Calculated properties

Crystal & Symmetry & Case & lab value & Functional & Remark & Result \\
\hline
AgIrS2 & R-3m & - & - & hybrid DFT (HSE06) & - & calculated smallest valence-to-conduction band separation at the same k-point 2.15 eV; calculated E$_{g}$^SOC 1.86 eV \\
RbLi3Se2 & C2/m & - & - & r²SCAN+rVV10 & - & elongation of the Wulff shape 1.03; Wulff shape flatness 1.22; fractional area of the dominant set of symmetry-equivalent faces on the Wulff polyhedron 27 %; Wulff-shape surface energy Σγ_hkl A$_{hkl}$/ΣA_hkl 0.39 J/m²; energy of formation of a 5 nm nanocrystal -1.290 eV per atom; Wadell sphericity of the Wulff polyhedron 0.903 \\
VCa$_{3}$N$_{3}$ & Cmcm & - & volume = 16.02 Å³/atom (diffraction) & DFT (r2SCAN) & - & volume per atom 15.8 Å³/atom \\
half-Heusler BiCoZr & - & - & - & RPA on RPBE's orbitals, for r²SCAN+rVV10's lowest face & - & RPA surface energy 1.71 J/m² \\
CoGa$_{3}$N$_{20}$O$_{56}$ & C2 & - & - & hybrid DFT (HSE06) & - & calculated E$_{gap}$ 3.36 eV \\
Gd3Ga5O12 & Ia-3d & interstitial Li & - & DFT (r2SCAN) & may include the filling of a band & interstitial lithium binding energy -1.68 eV; intercalation voltage for one added Li atom -1.68 V \\
AlCu$_{16}$B$_{15}$Se$_{32}$ & I-4 & - & - & r²SCANh & - & volume per atom 17.1 Å³/atom \\
GaGeSe & R-3m & - & - & hybrid DFT (HSE06) & - & calculated E$_{gap}$ 1.02 eV \\